Calculations on MnFePdNi2Pt3 (Amm2) with MACE-MPA-0 (machine-learned potential) yield a V/N of 13.9 Å3/atom. With PBE, we obtain for Pt3Ge2 (Cmcm) a V/N of 16.7 Å3/atom. In the lab, Pt3Ge2 (Pnma) shows a volume of 15.83 Å³/atom (diffraction). With PBE, we obtain for rhombohedral TiBaO3 (R3m) a V/N of 13.4 Å3/atom. Measurements on it find a volume of 12.83 Å³/atom (diffraction). Calculations on SnSb (Pmna) with PBEsol yield a V/N of 27.6 Å3/atom. When SnSb (Fm-3m) is measured, the volume is 28.79 Å³/atom (diffraction).